Calculated properties

Ge1 Hf5 N8 in Pm
functional: PET-MAD-S 1.6 (machine-learned potential)
remark: without LO-TO splitting
highest zone-center phonon frequency: 861 cm-1

rocksalt magnesium oxide, under biaxial strain of +2% in the (001) plane
functional: DFT (PBEsol)
remark: without LO-TO splitting
highest zone-center phonon frequency: 437 cm-1
experiment: unstrained MgO (rocksalt, Fm-3m): highest zone-centre phonon 396 cm⁻¹ (single crystal, 300 K, infrared spectroscopic ellipsometry)

ordered Cd0.5Zn0.5Te in P-4m2
functional: DFT (PBE)
remark: without LO-TO splitting
highest zone-center phonon frequency: 163 cm-1

titanium disulfide in P-3m1, under biaxial strain of +1.5% in the (0001) plane
functional: DFT-LDA
remark: without LO-TO splitting
highest zone-center phonon frequency: 374 cm-1